Simulation summary

compound  space group  case  measured  method  remark  result
Y2C electride  R-3m  -0.8% biaxial strain in the (0001) plane  -  DFT (LDA)  without LO-TO splitting  highest zone-center phonon 415 cm⁻¹
Ga₂AlAsTe₃  Cm, No. 8  -  -  DFT (LDA)  -  formation energy -0.34 eV per atom
NbPtGa  F-43m  -  -  DFT-HSE06  doubtful: it includes the strain energy of another functional's geometry  formation energy -0.78 eV per atom
Sr₂CN₂O  R-3m, No. 166  -  -  DFT-r2SCAN  -  hole mass (harmonic mean over directions) 1.046 m_e
NaCuHgSnSSe3  P1  -  -  DFT-r2SCAN  -  mean distance from Cu to its 4 nearest neighbours 2.386 Å
tetragonal BaMoO₄  -  -  highest zone-centre phonon 892 cm⁻¹ (spontaneous Raman)  DFT-PBEsol  without LO-TO splitting  highest zone-center phonon 886 cm⁻¹
K5AuO2Se  P4/mmm  on the lattice of K5AuO2Te  -  DFT-HSE06  -  mean distance to the nearest neighbour 2.565 Å; mean distance from the Se site to its 12 nearest neighbours 3.644 Å
HfOs4Pt  F-43m  -  -  DFT-PBEsol  -  density of states within about 0.2 eV of the Fermi level 1.506 states/eV per atom
CaZrCu₂  P4/mmm, No. 123  keeping the CaZrIr₂ lattice  -  MS0  -  density of states within about 0.2 eV of the Fermi level 0.842 states/eV per atom
fluorite-type NiSi₂  -  -  volume 13.17 Å³/atom (diffraction)  rSCAN  -  volume 13.0 Å³ per atom
MgZnCl₂  C2/m, No. 12  -  -  DFT-HSE06  -  volume 29.6 Å³ per atom
MgZn₃S₂Te₂  Amm2, No. 38  -  -  DFT-PBEsol  doubtful  static dielectric constant 10.2
rhombohedral BaTiO₃  R3m, No. 160  -  BaTiO3 (P4mm): Young's modulus 110 GPa (ceramic, poled); BaTiO3 (tetragonal, P4mm): shear modulus 67 GPa (polycrystal, 293 K, isotropic average from single-crystal data)  DFT-r2SCAN  -  shear modulus (Hill average) 57.08 GPa; Young's modulus (Hill average) 147.4 GPa; elastic constant C11 266.0 GPa; elastic constant C12 74.37 GPa; elastic constant C13 34.27 GPa
Ag₂Al₂SSe₃  C2, No. 5  uniaxially strained by +3.6% along [100], zero transverse strain  -  DFT-HSE06  -  calculated smallest direct gap 2.343 eV
Mg₂ScNi₃  P4/mmm, No. 123  -  -  RPA@r2SCAN  -  formation energy -0.25 eV per atom
Na₃LaAc₂Te₆  C2/m, No. 12  -  -  DFT-r2SCAN  -  volume 36.4 Å³ per atom